* monoclinic BrSe₂ in Cm, monoclinic: r²SCAN+D4 volume 34.1 Å3/atom
* tetragonal PbPt₈ in I4/mmm, tetragonal: PBE volume 16.5 Å3/atom
* monoclinic Cl₆FeNb in C2, monoclinic: r²SCAN+U volume 26.5 Å3/atom
* orthorhombic CoHU in Cmcm, orthorhombic: r2SCAN volume 12.9 Å3/atom
* Re6Co6Si in R-3m: r2SCAN volume 12.1 Å3/atom
* CuBe2AsS in P4/nmm: r²SCAN+rVV10 volume 14.8 Å3/atom
* Pd2MnSn in Fm-3m: PBE volume 16.6 Å3/atom [measured: volume = 16.25 Å³/atom (diffraction)]
* RbLiTeO3 in R3: PBE volume 22.9 Å3/atom
* tetragonal Cl₄CsHgNa in I-4, tetragonal: HSEsol volume 34.3 Å3/atom
* triclinic AuF₄Hg in P-1, triclinic: r2SCAN volume 17.5 Å3/atom
* orthorhombic Pt₄YZr in Amm2, orthorhombic: r2SCAN volume 17.7 Å3/atom
* hexagonal CrLiS₂ in P6₃mc, hexagonal: PBE volume 15.6 Å3/atom [measured: CrLiS2 (P-3m1): volume = 15.57 Å³/atom (diffraction)]
* orthorhombic Ga₂HgLuZr in Pmc2₁, orthorhombic: r2SCAN volume 20.0 Å3/atom
* rhombohedral Li₂MoO₆Tc in R3, rhombohedral: r²SCAN+U volume 10.0 Å3/atom
* Mo2IBr6 in Cm: r2SCAN volume 35.6 Å3/atom
* tetragonal Ba₄Bi₂Te in I4/mmm, tetragonal: r2SCAN volume 52.5 Å3/atom
* ScVBi in I4/mmm: PBE volume 21.0 Å3/atom
* Fe8Ge in R-3: r2SCAN volume 11.9 Å3/atom
* RbSnSb in Imm2: r²SCAN+rVV10 volume 36.9 Å3/atom
* V2P in P4/nmm: PBE volume 12.8 Å3/atom
* tetragonal LuOTe in I4/mmm, tetragonal: PBE volume 21.6 Å3/atom
* monoclinic As₃S₅SbTe in P2₁, monoclinic: r²SCAN+D4 volume 26.5 Å3/atom
* LuFeO3 in Cmcm: r²SCAN+U volume 10.7 Å3/atom [measured: LuFeO3 (Pnma): volume = 10.94 Å³/atom (diffraction)]
* KNaRe2O8 in I-4: r2SCAN volume 15.5 Å3/atom
* triclinic cadmium arsenate in P-1, triclinic: r2SCAN volume 14.2 Å3/atom [measured: Cd3(AsO4)2 (P21/c): volume = 13.91 Å³/atom (diffraction)]
* tetragonal As₃Mn₄Rb in P4/mmm, tetragonal: PBE volume 21.6 Å3/atom
* tetragonal BaBe₂P₂ in I4/mmm, tetragonal: r²SCAN+rVV10 volume 17.9 Å3/atom
* MgMnPb in P4/nmm: r2SCAN volume 22.0 Å3/atom
* CoF4 in I41/a: r²SCAN+U volume 12.4 Å3/atom
* KTh2Se6 in Immm: r²SCAN+rVV10 volume 28.4 Å3/atom
* triclinic Fe₂O₇V₂ in P-1, triclinic: r²SCAN+U volume 10.2 Å3/atom
* trigonal CF₂Gd₂ in P-3m1, trigonal: HSE06 volume 15.6 Å3/atom